Computed values

At the PBEsol level, Sn$_2$CdBeAs$_4$ in I$\bar{4}$, no. 82 shows a volume of 24.7 A^3/atom.
At the rVV10 level, Au2BrI in P42cm (remark: without LO-TO splitting) shows a highest phonon wavenumber at q = 0 (without LO–TO splitting) of 210 1/cm.
At the HSE06 level, a neutral Te vacancy (site 4 of 6) in HgCd$_6$SeTe$_6$ in R3m, no. 160 (periodic cell with 42 atoms) shows a calculated widest band gap in the vicinity of the Fermi level of 1.223 eV and a calculated ε(lowest unoccupied) − ε(highest occupied) of 1.223 eV.
At the r²SCAN level, InPt$_4$Pd$_4$ in I4/mmm, no. 139 shows a volume of 15.5 A^3/atom.
In the lab, Zn3MgO4 (alloy, P63mc) shows a band gap of 3.83 eV (film, optical absorption). At the DD-RSH-CAM level, neutral antisite Zn on the Mg sublattice in Zn$_3$MgO$_4$ in Cmmm, no. 65 (periodic cell with 32 atoms) shows a calculated widest band gap in the vicinity of the Fermi level of 4.308 eV and a calculated ε(lowest unoccupied) − ε(highest occupied) of 4.308 eV.
At the r²SCAN level, the CuMg$_2$(010) surface in Fddd, no. 70 (thickness t = 6.7 Å) shows a surface energy σ of 1.11 J m-2.
According to HSE12s, neutral antisite Co on the Sc sublattice in ZnCo$_4$Sc in F$\bar{4}$3m, no. 216 (periodic cell with 24 atoms) has a DOS within ~0.4 eV of E$_F$ of 0.253 states/eV per atom, a DOS spin polarization near E$_F$ of 22.90 %, a net spin magnetization integrated over the cell of 29.81 μ_B and a maximum local spin moment of 2.351 μ_B.
According to HSE06, the Zn$_3$Sr(11$\bar{2}$0) surface in R$\bar{3}$m, no. 166 (thickness t = 8.6 Å) has a DOS within ~0.2 eV of E$_F$ of 0.404 states/eV per atom.